Computed values

[r²SCAN+D4] rock salt CdTe in No. 225: volume = 27.8 Å³ per atom [experiment: CdTe (F-43m): volume = 34.01 Å³/atom (diffraction)]
[MACE-MPA-0 (machine-learned potential)] monoclinic ordered Cd0.25Zn0.75O in No. 6, +2% uniaxial deformation along [010]: strain energy = 1.545 meV atom⁻¹, tension-positive uniaxial stress = 1.845 GPa